First-principles data

Crystal & Space group & Case & Theory & Remark & Result & observed \\
\hline
scheelite-type scandium orthovanadate & - & -0.75% biaxial strain in the (001) plane & LDA & - & theoretical E_gap 2.36 eV & unstrained ScVO4 (I41/amd): optical gap = 3.49 eV (77 K, lowest band of the luminescence excitation spectrum) \\
lonsdaleite germanium & - & - & r2SCAN & - & length of lattice vector a 3.996 Å; length of lattice vector c 6.603 Å; density 5.284 g/cm³; average nearest-neighbour interatomic distance 2.452 Å; mean bond length at the Ge site for 4-fold coordination 2.457 Å & Ge (Fd-3m): density = 5.33 g/cm³ (300 K, intrinsic); Ge (P63/mmc): a = 3.986, c = 6.577 Å (nanostructure, synchrotron X-ray diffraction) \\
MoSi2-type Cr2Al & - & -1.6% biaxial strain in the (110) plane & HISS & without LO-TO splitting & maximum zone-center phonon frequency (no LO-TO splitting) 469 cm-1 & - \\
CoCuAl2 & Imm2 & - & HSEsol & - & lowest optical phonon frequency at Γ (imaginary shown as negative) 159.5 cm-1 & - \\